MgCuAl2 (Cmcm): calculated and measured properties

### Volume
| source | value | notes |
|---|---|---|
| DFT (PBEsol) | 16.2 Å³/atom | calculated |
| r2SCAN meta-GGA | 16.21 Å³/atom | calculated |
| PET-OMat-S (machine-learned potential) | 16.51 Å³/atom | calculated |
| MACE-MPA-0 (machine-learned potential) | 16.5 Å³/atom | calculated |
| PET-MAD-S 1.6 (machine-learned potential) | 16.18 Å³/atom | calculated |
| PBE+D3 | 16.28 Å³/atom | calculated |
| DFT (PBE) | 16.67 Å³/atom | calculated |
| PET-OMAD-S (machine-learned potential) | 16.15 Å³/atom | calculated |
| measured | 16.55 Å³/atom | diffraction |

### Formation energy
| source | value | notes |
|---|---|---|
| PET-OMat-S (machine-learned potential) | -0.181 eV/atom | calculated |
| DFT (PBEsol) | -0.185 eV/atom | calculated |
| DFT (PBE) | -0.188 eV/atom | calculated |
| PBE+D3 | -0.167 eV/atom | calculated |
| r2SCAN meta-GGA | -0.192 eV/atom | calculated |
| the RPA on formation and cohesion (on PBEsol's orbitals) | -0.19 eV/atom | calculated |
| PET-MAD-S 1.6 (machine-learned potential) | -0.185 eV/atom | calculated |
| MACE-MPA-0 (machine-learned potential) | -0.174 eV/atom | calculated |
| measured | -63.3 kJ/mol, or -0.164 eV per atom | formation enthalpy |
| measured | -63.22 kJ/mol, or -0.1638 eV/atom | formation enthalpy |